Computed values

Within MACE-MPA-0+D3(BJ) (machine-learned potential), ordered Cd0.5Zn0.5Te (P3m1) is found to have a volume per atom of 31.8 Å³/atom.
Experimentally, NiSe (P63/mmc) has a volume of 15.55 Å³/atom (diffraction). Within MACE-MPA-0 (machine-learned potential), NiSe (F-43m) is found to have a volume per atom of 18.7 Å³/atom.
the lead hafnium niobium oxide Pb3HfNb2O9 (Cmmm) was studied in MACE-MPA-0 (machine-learned potential), where its volume per atom equals 14.1 Å³/atom.
ordered Sc0.6In0.4N (C2/m) (+1% uniaxial strain parallel to [001]) was studied in PBE, where its volume per atom equals 12.3 Å³/atom.
In experiments on HgF2 (Fm-3m), the volume is 14.17 Å³/atom (diffraction). mercuric fluoride (HgF2) (Fm-3m) was studied in r2SCAN, where its volume per atom equals 14.2 Å³/atom.
Within PBE+D3(BJ), ordered In0.5GaAl0.5S3 (R3) is found to have a volume per atom of 18.8 Å³/atom.
Measurements on IrMn (P4/mmm) find a volume of 13.53 Å³/atom (diffraction). the Ir-Mn compound IrMn (P4/mmm) was studied in SCAN, where its volume per atom equals 12.9 Å³/atom.
Within PBE+D3(BJ), CaBrCl (P2/m) (+2.4% biaxial strain in the (001) plane) is found to have a volume per atom of 29.8 Å³/atom.
Within PET-OMat-S (machine-learned potential), the cesium sodium manganese fluoride Cs2NaMnF6 (Fm-3m) is found to have a volume per atom of 17.5 Å³/atom.
Within PET-OMAD-S (machine-learned potential), tetratantalum hafnium pentacarbide (HfTa4C5) (C2/m) is found to have a volume per atom of 11.2 Å³/atom.
Experimentally, unstrained SiC (R3m) has a volume of 10.33 Å³/atom (diffraction). 4H-silicon carbide (+4.5% (0001) biaxial strain) was studied in Tersoff (force field), where its volume per atom equals 11.2 Å³/atom.
RbZr2PCl6 (P4/mmm) was studied in PBEsol, where its volume per atom equals 24.7 Å³/atom.
SnGe2Si2 (R3m) (at 4 GPa) was studied in PET-OMat-S (machine-learned potential), where its volume per atom equals 23.3 Å³/atom.
the Cd-Ag compound CdAg3 (I4/mmm) was studied in PW91, where its volume per atom equals 18.2 Å³/atom.
ordered Mg0.5Zn0.5O (P3m1) (at p = 5 GPa) was studied in PET-OMat-S (machine-learned potential), where its volume per atom equals 11.9 Å³/atom.
the magnesium europium cadmium carbide Mg15Eu6Cd8C (Fm-3m) was studied in PBE+U, where its volume per atom equals 25.6 Å³/atom.
Within PET-OMat-S (machine-learned potential), the potassium magnesium arsenide KMgAs (P63mc) is found to have a volume per atom of 33.6 Å³/atom.
Within PBE+D3(BJ), BiSbTe3 (R3m) is found to have a volume per atom of 32.5 Å³/atom.
Mg14AgSb (P-6m2) was studied in SevenNet-l3i5 (machine-learned potential), where its volume per atom equals 22.4 Å³/atom.
Within PBEsol, the cobalt nickel silicide CoNi2Si6 (Immm) (at p = 10 GPa) is found to have a volume per atom of 12.1 Å³/atom.
ordered Ge0.375Si0.625 (Cm) (at p = 2 GPa) was studied in r2SCAN, where its volume per atom equals 20.6 Å³/atom.
Sr2WO5 (Pnma) was studied in PBE, where its volume per atom equals 14.2 Å³/atom.
VSnS4 (P2/m) (-1.5% biaxial strain in the (100) plane) was studied in PBE+D3(BJ) (remark: not the ground state), where its volume per atom equals 19.2 Å³/atom.
the Na-Gd-Sn compound Na10GdSn12 (I-43m) was studied in PBE+U, where its volume per atom equals 31.3 Å³/atom.
In the lab, CaO (Fm-3m) shows a volume of 13.95 Å³/atom (298 K, diffraction). Within PET-OMat-S (machine-learned potential), quicklime (CaO) is found to have a volume per atom of 14.2 Å³/atom.
Within PBE+U, Sb2VMoO8 (Pc) is found to have a volume per atom of 13.0 Å³/atom.
Within SevenNet-0 (machine-learned potential), the titanium tungsten silicide TiWSi (P-62m) is found to have a volume per atom of 15.3 Å³/atom.
ordered GaP0.8As0.2 (R3m) was studied in GFN1-xTB (tight binding), where its volume per atom equals 22.8 Å³/atom.
FeBN2 (P-3m1) (at p = 2 GPa) was studied in rev-vdW-DF2, where its volume per atom equals 9.3 Å³/atom.
Within SevenNet-l3i5 (machine-learned potential), ordered Mg0.5Zn0.5SiO3 (C2/c) is found to have a volume per atom of 11.4 Å³/atom.
the lead zinc sulfide Pb6ZnS7 (R-3m) was studied in MACE-MPA-0 (machine-learned potential), where its volume per atom equals 25.5 Å³/atom.
Measurements on unstrained La2Ti2O7 (P21) find a volume of 12.65 Å³/atom (diffraction). Within PBE, pyrochlore lanthanum dititanate (+2% (001) biaxial strain) is found to have a volume per atom of 13.4 Å³/atom.